Computed values

DFT-HSE06 predicts that Ga₂AlN₃ (I4̄m2) (ε_biax = -0.75% in the (110) plane) has a calculated energy band gap of 3.79 eV. As measured, Ga2AlN3 (alloy, P63mc) has a band gap of 4.09 eV (film, photoluminescence peak).